Benchmark for C8H10N8O2 (P21/c)

Volume. Experiment gives 9.57 Å³/atom (173 K, diffraction). Calculations give 9.05 Å³/atom with r²SCAN+rVV10.